Simulation summary

Q: What does r2SCAN give for orthorhombic NiAl2 in No. 71?
A: The density of states within about 0.2 eV of the Fermi level is 0.263 states/eV per atom and the mean Fermi velocity is 7.525 10⁵ m/s.

Q: What does rev-vdW-DF2 give for trigonal SnMoS2Te2 in No. 156?
A: The density of states within about 0.2 eV of the Fermi level is 0.586 states/eV per atom.

Task: estimate the LDA result for hexagonal Pd6Ge2Si in No. 189 (under biaxial strain of +3.6% in the (0001) plane).
Answer: density of states within about 0.2 eV of the Fermi level 0.268 states/eV per atom

Q: What does RPBE give for AlB2-type CrB2 in P6/mmm (at 16 GPa)?
A: The density of states within about 0.2 eV of the Fermi level is 0.672 states/eV per atom, the mean Fermi velocity is 3.176 10⁵ m/s, the spin polarisation near the Fermi level is 44.15 % and the largest spin moment on one atom is 1.315 μB.
As measured, CrB2 (P6/mmm) has an ordered moment of 0.5 μB (for Cr, in a cycloidal order, by neutron scattering, on a very thin sample).

Q: What does PBEsol give for body-centered cubic molybdenum?
A: The density of states within about 0.2 eV of the Fermi level is 0.622 states/eV per atom, the mean Fermi velocity is 8.048 10⁵ m/s and the melting point is 2776 K.
In the lab, it shows a melting point of 2890 K (marked uncertain).

Q: What does rSCAN give for tetragonal TiVFe2 in No. 123 (remark: doubtful)?
A: The density of states within about 0.2 eV of the Fermi level is 0.610 states/eV per atom, the mean Fermi velocity is 3.667 10⁵ m/s, the spin polarisation near the Fermi level is 49.76 % and the largest spin moment on one atom is 1.466 μB.

Q: What does PBEsol give for hexagonal TaSnS2 in No. 194?
A: The density of states within about 0.2 eV of the Fermi level is 0.314 states/eV per atom.

Q: What does LDA give for rocksalt indium arsenide in No. 225?
A: The density of states within about 0.2 eV of the Fermi level is 0.549 states/eV per atom, the mean Fermi velocity is 8.723 10⁵ m/s, the shear modulus (Hill average) is 33.46 GPa, the Young's modulus (Hill average) is 87.58 GPa, the elastic constant C11 is 167.5 GPa and the elastic constant C12 is 30.73 GPa.
Measurements on InAs (F-43m) find a shear modulus of 29.5 GPa (isotropic average of measured elastic constants) and a Young's modulus of 76 GPa (polycrystal).

Task: estimate the PBEsol result for tetragonal TlGaBi2 in No. 115 (remark: doubtful).
Answer: density of states within about 0.2 eV of the Fermi level 0.300 states/eV per atom

Task: estimate the LDA result for rhombohedral Ni3ISn2N in No. 160.
Answer: density of states within about 0.2 eV of the Fermi level 0.458 states/eV per atom

Q: What does optB88-vdW give for trigonal niobium disulfide (NbS2) in No. 164?
A: The density of states within about 0.2 eV of the Fermi level is 0.630 states/eV per atom and the mean Fermi velocity is 4.209 10⁵ m/s.

Task: estimate the PBEsol result for cubic Mo6GaAs in No. 200 (remark: doubtful).
Answer: density of states within about 0.2 eV of the Fermi level 0.470 states/eV per atom

Task: estimate the PBEsol result for B1 gadolinium nitride.
Answer: density of states within about 0.2 eV of the Fermi level 0.059 states/eV per atom, spin polarisation near the Fermi level 72.42 % and largest spin moment on one atom 6.810 μB
Measurements on GdN (Fm-3m) find an ordered moment of 7 μB (film, 79.4 nm, for Gd, SQUID saturation magnetisation).

Q: What does PBEsol give for TaSn in P63/mmc?
A: The density of states within about 0.2 eV of the Fermi level is 0.962 states/eV per atom.

Task: estimate the PBE result for fcc iron (remark: not the ground state).
Answer: density of states within about 0.2 eV of the Fermi level 1.479 states/eV per atom, mean Fermi velocity 3.750 10⁵ m/s, spin polarisation near the Fermi level 15.54 %, shear modulus (Hill average) 138.7 GPa, Young's modulus (Hill average) 340.9 GPa and elastic constant C11 333.7 GPa
When it is measured, the Young's modulus is 120 GPa (austenite (fcc), 1185 K, dynamic technique) and the C11 is 154 GPa (γ (fcc), single crystal, 1428 K, adiabatic, approximate). When Fe (Im-3m) is measured, the shear modulus is 81.6 GPa (293 K, soft).

Q: What does PBEsol give for cubic praseodymium hexaboride (PrB6) in No. 221?
A: The density of states within about 0.2 eV of the Fermi level is 1.311 states/eV per atom, the spin polarisation near the Fermi level is 90.82 % and the largest spin moment on one atom is 2.019 μB.
Experiment gives it an ordered moment of 1.77 μB (CaB6 type, for Pr, antiferromagnetic state).

Q: What does LDA give for orthorhombic VIrSi2 in No. 26 (remark: doubtful: the average over energy may be far from the value at the Fermi level itself, and can even change the other way)?
A: The density of states within about 0.2 eV of the Fermi level is 0.500 states/eV per atom.

Q: What does PBEsol give for TaVN2 in P-6m2 (on the lattice of TaNbN2) (remark: doubtful)?
A: The density of states within about 0.2 eV of the Fermi level is 0.089 states/eV per atom.

Task: estimate the PBE result for cubic titanium (Ti) in No. 229.
Answer: density of states within about 0.2 eV of the Fermi level 2.147 states/eV per atom and mean Fermi velocity 3.094 10⁵ m/s

Task: estimate the PBEsol result for TbYAl4 in P6/mmm (+2.4% biaxial strain in the (11-20) plane, other dimensions held).
Answer: density of states within about 0.2 eV of the Fermi level 1.579 states/eV per atom, spin polarisation near the Fermi level -72.49 %, largest spin moment on one atom 5.941 μB, energy relative to the unstrained cell 11.81 meV/atom and mean in-plane stress, positive in tension 3.838 GPa

Q: What does PBEsol give for orthorhombic Fe3Co2Mn in No. 65?
A: The density of states within about 0.2 eV of the Fermi level is 0.817 states/eV per atom, the spin polarisation near the Fermi level is 23.97 % and the largest spin moment on one atom is 2.584 μB.

Task: estimate the r2SCAN+D3(BJ) result for Al2Se2Te in R3m.
Answer: density of states within about 0.2 eV of the Fermi level 0.194 states/eV per atom

Task: estimate the PBEsol result for tetragonal Co2NiSi6 in No. 139 (under biaxial strain of +1% in the (001) plane).
Answer: density of states within about 0.2 eV of the Fermi level 0.245 states/eV per atom, energy relative to the unstrained cell 1.805 meV/atom and mean in-plane stress, positive in tension 2.281 GPa

Q: What does LDA give for rhombohedral ordered HgS0.5Te0.5 in No. 160?
A: The density of states within about 0.2 eV of the Fermi level is 0.074 states/eV per atom.

Q: What does PBE give for monoclinic HfCo2NiSi4 in No. 6?
A: The density of states within about 0.2 eV of the Fermi level is 0.476 states/eV per atom.

Task: estimate the r2SCAN+rVV10 result for orthorhombic In2B3Sb5 in No. 42 (at 0.5 gigapascals).
Answer: density of states within about 0.2 eV of the Fermi level 0.381 states/eV per atom

Task: estimate the LDA result for rhombohedral TiTaC2 in No. 166.
Answer: density of states within about 0.2 eV of the Fermi level 0.305 states/eV per atom

Q: What does r2SCAN give for rhombohedral Pd3PtAl3Ge in No. 146 (under biaxial strain of +1.6% in the (0001) plane)?
A: The density of states within about 0.2 eV of the Fermi level is 0.225 states/eV per atom.

Q: What does PBEsol give for BaCuSnTe4 in I-4?
A: The density of states within about 0.2 eV of the Fermi level is 0.597 states/eV per atom.

Q: What does revPBE+SOC give for hexagonal CrNbS4 in No. 187 (at 2 gigapascals) (remark: doubtful)?
A: The density of states within about 0.2 eV of the Fermi level is 0.476 states/eV per atom.

Task: estimate the r2SCAN result for tetragonal CePd2Ga2 in No. 129 (remark: doubtful: the average over energy may be far from the value at the Fermi level itself, and can even change the other way).
Answer: density of states within about 0.2 eV of the Fermi level 1.664 states/eV per atom

Task: estimate the SCAN result for CsGaOSe in Pmm2 (at 1.5 GPa).
Answer: density of states within about 0.2 eV of the Fermi level 0.112 states/eV per atom